Calculated properties

Lu2S2Te (space group Immm) was studied in PET-OMat-S (machine-learned potential), where its bulk elastic modulus equals 49 GPa.

Within HSE06, Ba2BiBr (space group R-3m) (on the lattice of Ba2BiI) is found to have a bulk elastic modulus of 14 GPa.

BiFS (space group P63mc) was studied in r2SCAN+D3(BJ), where its bulk elastic modulus equals 59 GPa.

Within SevenNet-0 (machine-learned potential), Au5SbSn (space group P4/mmm) is found to have a bulk elastic modulus of 86 GPa.

In6GaAs7 (space group R3) (on the lattice of In6GaP7) was studied in r2SCAN, where its bulk elastic modulus equals 93 GPa.

Within r2SCAN, ClCs6F3H2 (space group Cm) is found to have a bulk elastic modulus of 16 GPa.

Fe3Ir4 (space group I4/mmm) was studied in MACE-MPA-0 (machine-learned potential), where its bulk elastic modulus equals 219 GPa.

Within PBEsol, AuBaMgSi2 (space group I-4m2) is found to have a bulk elastic modulus of 71 GPa.

Within SevenNet-0 (machine-learned potential), Sc3InO (space group Pm-3m) is found to have a bulk elastic modulus of 96 GPa.

YRu2Hg3 (space group P6/mmm) (on the lattice of YRu2Zn3) was studied in PET-OMat-S (machine-learned potential), where its bulk elastic modulus equals 308 GPa.

Within PBEsol, antifluorite Mg2Sn (space group Fm-3m) is found to have a bulk elastic modulus of 44 GPa. Measurements on it find a bulk modulus of 41.3 GPa (single crystal, from measured single-crystal elastic constants).

HgPb4S4Te (space group I4/m) was studied in MACE-MPA-0 (machine-learned potential), where its bulk elastic modulus equals 15 GPa.